Simulation summary

Calculations on HfMo2O5 (C2/m, #12) with r2SCAN meta-GGA yield an average volume per atom of 12.7 A^3/atom.
Calculations on phosphorus(V) oxide (P2O5) (Fdd2, #43) with r2SCAN meta-GGA yield an average volume per atom of 12.7 A^3/atom. As measured, it has a volume of 12.45 Å³/atom (diffraction).
With r2SCAN meta-GGA, we obtain for InAlO (P21/m, #11) an average volume per atom of 16.4 A^3/atom.
With r2SCAN meta-GGA, we obtain for Mo5N6 (P63/mcm, #193) an average volume per atom of 10.4 A^3/atom.
Calculations on triberyllium dinitride (Be3N2) (P-3m1, #164) with r2SCAN meta-GGA yield an average volume per atom of 6.3 A^3/atom. Experiment gives Be3N2 (Ia-3) a volume of 6.75 Å³/atom (diffraction).
Calculations on CuAuCrO5 (P-1, #2) with r2SCAN+U yield an average volume per atom of 15.9 A^3/atom.
With HSE06 hybrid DFT, we obtain for VO (P63/mmc) an average volume per atom of 9.8 A^3/atom. In the lab, VO (Fm-3m) shows a volume of 8.74 Å³/atom (diffraction).
With r2SCAN+rVV10, we obtain for Sn2NbTe6 (Pcc2) an average volume per atom of 31.0 A^3/atom.
With r2SCAN+U, we obtain for AlV2O4 (Imma, #74) an average volume per atom of 10.3 A^3/atom. In experiments on AlV2O4 (Fd-3m), the volume is 9.82 Å³/atom (diffraction).
With r2SCAN+rVV10, we obtain for TiMoO4F2 (P1) an average volume per atom of 12.7 A^3/atom.
With r2SCAN meta-GGA, we obtain for CoVWN4 (Pmma, #51) an average volume per atom of 9.7 A^3/atom.
Calculations on Ca2ZrO3 (P21/m, #11) with r2SCAN meta-GGA yield an average volume per atom of 13.0 A^3/atom.
With r2SCAN+U+rVV10, we obtain for BiCo2GaO5 (P21/c, #14) an average volume per atom of 13.0 A^3/atom.
Calculations on HfTiReAu (P4/nmm, #129) with r2SCAN meta-GGA yield an average volume per atom of 17.2 A^3/atom.
With r2SCAN+U, we obtain for Cu2BeO3 (Cmc21, #36) an average volume per atom of 9.4 A^3/atom.
Calculations on Ag2HfIrO5 (P1) with r2SCAN meta-GGA yield an average volume per atom of 12.9 A^3/atom.